| Compound | Space group | observed | Theory | Unit-cell parameter a [angstrom] | b-axis lattice constant [angstrom] | Cell parameter along the c axis [angstrom] |
|---|---|---|---|---|---|---|
| LaPdSn | Pnma | a = 7.638, b = 4.735, c = 7.994 Å (single crystal, single-crystal X-ray diffraction, on the paper's own axes) | DFT (r2SCAN) | 7.705 | 4.778 | 8.010 |